formula, space group, system, method, result, experimental value
Bi2Ga2Ca, #166, -, r2SCAN, crystallographic density Dx 6.62 g cm⁻³; formation energy ΔEcp relative to the most competing phases 26 meV/atom; cohesive energy 2.84 eV per atom; electronic density of states at the Fermi level N(EF) 0.05 per eV per atom, -
ordered Ba0.5Sr0.5ReO3, #123, -, r2SCAN, maximum local magnetic moment 1.14 Bohr magnetons; net magnetization 0.00 T; E(lowest non-FM order) − E(FM) -407 meV per magnetic atom, -
CoNbB, #189, ISPIN = 1, r2SCAN, volume per atom 11 Å³ per atom, -
parakeldyshite (ZrNa2Si2O7), -, -, r2SCAN, volume per atom 12 Å³ per atom, volume = 12.61 Å³/atom (diffraction)
Tl2Hg3Ge2Te8, P222, -, r2SCAN+rVV10, heat of formation -0.2 eV per atom, -
MgLi2S2, #31, -, r2SCAN, volume per atom 18 Å³ per atom, -
RbAgMgI4, I222, -, r2SCAN+rVV10, net magnetization 0.0 Bohr magnetons per atom, -
Fe4TiSi3, #123, -, r2SCAN, heat of formation -0.4 eV per atom, -
BaKSb, #194, -, optB86b-vdW, heat of formation -0.9 eV per atom, -
Bi2Yb2Li5As, #107, -, r2SCAN+rVV10, volume per atom 21 Å³ per atom, -
CsInTe2, I4/mcm, -, PBE, volume per atom 42 Å³ per atom, "CsInTe2 (C2/c): volume = 42.56 Å³/atom (293 K, diffraction)"
CaB2O4, #82, -, PBE, heat of formation -2.6 eV per atom, CaB2O4 (Pbcn): formation enthalpy = -2027.1 kJ/mol (298 K)